Within r2SCAN, trigonal KCdSbCl6 (P312) (-2% (0001) biaxial strain) is found to have a lattice parameter a of 6.747 Å, a c-axis length of 7.020 Å, a ρ_calc of 2.916 g/cc, a mean nearest-neighbour distance of 2.692 Å, a minimum first-shell distance around Cl of 2.632 Å and a longest Cl bond length in the first coordination shell of 2.664 Å.
Cu2CdPbS2Te2 (Fmm2) (at 2 GPa) was studied in r2SCAN, where its lattice parameter a equals 8.359 Å, its cell parameter along the b axis equals 8.285 Å, its c-axis length equals 11.78 Å, its ρ_calc equals 6.239 g/cc, its mean nearest-neighbour distance equals 2.434 Å and its average distance from the Pb site to its 4 nearest neighbors equals 2.739 Å.
Within r2SCAN, tetragonal Hf3Cu2 (I4/mmm) (under an applied pressure of 4 GPa) is found to have a lattice parameter a of 3.197 Å, a c-axis length of 16.89 Å, a ρ_calc of 12.75 g/cc and a mean nearest-neighbour distance of 2.733 Å.
Within HSE06, Al2In2PAsSb2 (Fmm2) is found to have a lattice parameter a of 8.512 Å, a cell parameter along the b axis of 8.624 Å, a c-axis length of 12.16 Å, a ρ_calc of 4.708 g/cc, a mean nearest-neighbour distance of 2.536 Å and a minimum first-shell distance around P of 2.433 Å.
cubic Ag3Ga (Pm-3m) (+1.6% (111) biaxial strain) was studied in r2SCAN, where its lattice parameter a equals 4.097 Å, its ρ_calc equals 9.501 g/cc, its mean nearest-neighbour distance equals 2.866 Å, its minimum first-shell distance around Ga equals 2.866 Å, its longest Ga bond length in the first coordination shell equals 2.928 Å and its strain perpendicular to the (111) plane equals -1.615 %.
tetragonal In4GaAs4Sb (I-4m2) was studied in r2SCAN, where its lattice parameter a equals 4.321 Å, its c-axis length equals 30.59 Å, its ρ_calc equals 5.525 g/cc, its mean nearest-neighbour distance equals 2.624 Å, its minimum first-shell distance around Ga equals 2.526 Å and its longest Ga bond length in the first coordination shell equals 2.526 Å.
8H-zinc monosulfide was studied in r2SCAN, where its lattice parameter a equals 3.810 Å, its c-axis length equals 24.91 Å, its ρ_calc equals 4.134 g/cc, its mean nearest-neighbour distance equals 2.333 Å, its minimum first-shell distance around Zn equals 2.333 Å and its longest Zn bond length in the first coordination shell equals 2.338 Å. In experiments on it, a = 3.82, c = 24.96 Å (8H). In experiments on ZnS (phase not stated), the density is 4.079 g/cm³ (300 K).
Within HSE06, MgZrTeO6 (P312) is found to have a lattice parameter a of 5.258 Å, a c-axis length of 4.533 Å, a ρ_calc of 5.188 g/cc, a mean nearest-neighbour distance of 1.974 Å, a minimum first-shell distance around Mg of 2.213 Å and a longest Mg bond length in the first coordination shell of 2.213 Å.
Within r2SCAN, trigonal HgZnSe2 (P3m1) is found to have a lattice parameter a of 4.163 Å, a c-axis length of 13.87 Å, a ρ_calc of 6.764 g/cc and a mean nearest-neighbour distance of 2.530 Å.
Within r2SCAN, tetragonal SnSiO4 (I-4) (under an applied pressure of 5 GPa) is found to have a lattice parameter a of 4.408 Å, a c-axis length of 8.496 Å, a ρ_calc of 4.240 g/cc, a mean nearest-neighbour distance of 1.677 Å, a minimum first-shell distance around Si of 1.624 Å and a longest Si bond length in the first coordination shell of 1.624 Å.
Within r2SCAN, LaPt5Al2 (I4/mmm) is found to have a lattice parameter a of 4.159 Å, a c-axis length of 15.39 Å, a ρ_calc of 14.58 g/cc and a mean nearest-neighbour distance of 2.667 Å.
Within r²SCAN+D3(BJ), trigonal Hf2ZrS4Te2 (P3m1) (under an applied pressure of 2 GPa) is found to have a lattice parameter a of 3.701 Å, a c-axis length of 18.02 Å, a ρ_calc of 6.462 g/cc, a mean nearest-neighbour distance of 2.609 Å, a minimum first-shell distance around S of 2.512 Å and a longest S bond length in the first coordination shell of 2.554 Å.
Within r2SCAN, tetragonal Zr4HfGa (P4/mmm) is found to have a lattice parameter a of 3.171 Å, a c-axis length of 12.98 Å, a ρ_calc of 7.802 g/cc, a mean nearest-neighbour distance of 3.055 Å and an average distance between Hf and its 12 nearest neighbours of 3.169 Å.
CuHg2AlS4 (I-4) was studied in HSE06, where its lattice parameter a equals 5.633 Å, its c-axis length equals 11.07 Å, its ρ_calc equals 5.860 g/cc and its mean nearest-neighbour distance equals 2.351 Å.
Within r2SCAN, tetragonal TaPd2Zn (P4/mmm) is found to have a lattice parameter a of 2.838 Å, a c-axis length of 7.439 Å, a ρ_calc of 12.72 g/cc and a mean nearest-neighbour distance of 2.694 Å.
orthorhombic copper(I) chromite (Cmcm) (+3% axial strain in the [100] direction) was studied in PBEsol, where its lattice parameter a equals 3.047 Å, its cell parameter along the b axis equals 4.899 Å, its c-axis length equals 11.41 Å, its ρ_calc equals 5.755 g/cc, its mean nearest-neighbour distance equals 1.865 Å and its minimum first-shell distance around Cu equals 1.831 Å.
orthorhombic dimagnesium silicate (Cmc21) (+1.2% (001) biaxial strain) was studied in r2SCAN, where its lattice parameter a equals 2.798 Å, its cell parameter along the b axis equals 9.489 Å, its c-axis length equals 9.306 Å, its ρ_calc equals 3.783 g/cc, its mean nearest-neighbour distance equals 1.851 Å and its minimum first-shell distance around Mg equals 2.005 Å. In the lab, unstrained Mg2SiO4 (orthorhombic, Pnma) shows a density of 3.21 g/cm³ (298 K).
Within PBEsol, LaEuPo2 (P4/mmm) is found to have a lattice parameter a of 4.626 Å, a c-axis length of 6.538 Å, a ρ_calc of 8.412 g/cc, a mean nearest-neighbour distance of 3.269 Å, a minimum first-shell distance around Eu of 3.269 Å and a longest Eu bond length in the first coordination shell of 3.271 Å.
Within r2SCAN, CuPt-type InAlP2 is found to have a lattice parameter a of 4.017 Å, a c-axis length of 19.73 Å, a ρ_calc of 3.681 g/cc, a mean nearest-neighbour distance of 2.410 Å, a minimum first-shell distance around In of 2.507 Å and a longest In bond length in the first coordination shell of 2.558 Å.
Hf2Mo3Cr (R-3m) was studied in r2SCAN, where its lattice parameter a equals 5.297 Å, its c-axis length equals 12.67 Å, its ρ_calc equals 11.28 g/cc, its mean nearest-neighbour distance equals 2.752 Å and its average distance between Hf and its 16 nearest neighbours equals 3.116 Å.
orthorhombic NiAuIn (Imma) (+1% axial strain in the [010] direction) was studied in r2SCAN, where its lattice parameter a equals 5.524 Å, its cell parameter along the b axis equals 6.706 Å, its c-axis length equals 5.946 Å, its ρ_calc equals 11.17 g/cc, its mean nearest-neighbour distance equals 2.632 Å and its minimum first-shell distance around Ni equals 2.632 Å.
Within r2SCAN, monoclinic Y6Ge3Se2S (C2/m) (+1.5% (001) biaxial strain) is found to have a lattice parameter a of 7.222 Å, a cell parameter along the b axis of 12.51 Å, a c-axis length of 7.090 Å, a ρ_calc of 5.189 g/cc, a mean nearest-neighbour distance of 2.897 Å and a minimum first-shell distance around S of 2.944 Å.
Within r2SCAN, tetragonal Hf5BN4 (I4/m) is found to have a lattice parameter a of 7.262 Å, a c-axis length of 4.565 Å, a ρ_calc of 13.23 g/cc, a mean nearest-neighbour distance of 2.268 Å, a minimum first-shell distance around N of 2.264 Å and a longest N bond length in the first coordination shell of 2.316 Å.
Within PBEsol, monoclinic ZrTa2B (C2/m) is found to have a lattice parameter a of 4.823 Å, a cell parameter along the b axis of 8.760 Å, a c-axis length of 3.133 Å, a ρ_calc of 11.64 g/cc, a mean nearest-neighbour distance of 2.259 Å and an average distance between B and its 6 nearest neighbours of 2.276 Å.
tetragonal Pt3AuZn4 (P4/mmm) was studied in r2SCAN, where its lattice parameter a equals 2.863 Å, its c-axis length equals 14.19 Å, its ρ_calc equals 14.90 g/cc and its mean nearest-neighbour distance equals 2.666 Å.
tetragonal Nb4Rh4Ga2BiSb (I-4) was studied in HSE06, where its lattice parameter a equals 6.069 Å, its c-axis length equals 12.11 Å, its ρ_calc equals 9.330 g/cc and its mean nearest-neighbour distance equals 2.570 Å.
hexagonal La2Se2HF (P-6m2) was studied in r2SCAN, where its lattice parameter a equals 4.182 Å, its c-axis length equals 8.149 Å, its ρ_calc equals 6.131 g/cc, its mean nearest-neighbour distance equals 2.655 Å and its average distance between Se and its 12 nearest neighbours equals 3.159 Å.
Within r2SCAN, wurtz-stannite MgCu2SiSe4 is found to have a lattice parameter a of 7.954 Å, a cell parameter along the b axis of 6.782 Å, a c-axis length of 6.514 Å, a ρ_calc of 4.681 g/cc and a mean nearest-neighbour distance of 2.357 Å. Measurements on it find a = 7.953, b = 6.797, c = 6.507 Å (single crystal, 293 K, single-crystal X-ray diffraction, on the paper's own axes) and a density of 4.676 g/cm³ (orthorhombic, single crystal, calculated from X-ray cell).
PbSi3Ge4 (R3m) (-0.75% biaxial strain in the (0001) plane) was studied in r2SCAN, where its lattice parameter a equals 4.008 Å, its c-axis length equals 40.28 Å, its ρ_calc equals 5.173 g/cc, its mean nearest-neighbour distance equals 2.430 Å, its minimum first-shell distance around Si equals 2.374 Å and its longest Si bond length in the first coordination shell equals 2.440 Å.
Within r2SCAN, NbRu2RhAl2 (P2/m) is found to have a lattice parameter a of 4.316 Å, a cell parameter along the b axis of 3.129 Å, a c-axis length of 6.671 Å, a ρ_calc of 8.805 g/cc, a mean nearest-neighbour distance of 2.615 Å and an average distance between Nb and its 8 nearest neighbours of 2.636 Å.
Within r2SCAN, BaAuO2 (C2/m) is found to have a lattice parameter a of 7.320 Å, a cell parameter along the b axis of 4.228 Å, a c-axis length of 6.491 Å, a ρ_calc of 6.535 g/cc, a mean nearest-neighbour distance of 2.102 Å and an average distance between Ba and its 6 nearest neighbours of 2.676 Å.
Within r2SCAN, monoclinic Lu2BiAsO8 (C2) (+1.2% (001) biaxial strain) is found to have a lattice parameter a of 7.291 Å and a cell parameter along the b axis of 11.17 Å.